PET-OMat-S (machine-learned potential) predicts that AlFeMn₂ (Fm3̄m) (remark: not the ground state) has an atomic volume of 12 A^3/atom. r2SCAN predicts that CsRbCdNiF6 (F-43m) (remark: not the ground state) has an atomic volume of 16 A^3/atom. PBEsol gives FeSrO₂Cl (C2/m) (remark: not the ground state) an atomic volume of 17 A^3/atom. Stillinger-Weber (force field) gives Zn₃Hg₂Se₂STe₂ (Cm) an atomic volume of 26 A^3/atom. r2SCAN predicts that TaCs₂Br₂Cl₂I₂ (Fmmm) has an atomic volume of 38 A^3/atom. As measured, MnO (Fm-3m) has a volume of 10.98 Å³/atom (diffraction). SevenNet-l3i5 (machine-learned potential) gives MnO (P4₂/mmc) an atomic volume of 14 A^3/atom. PBEsol predicts that Al₂SrBa₂As₄ (C2/m) has an atomic volume of 27 A^3/atom. PBEsol predicts that SnInAu₅Co (Pm) has an atomic volume of 17 A^3/atom.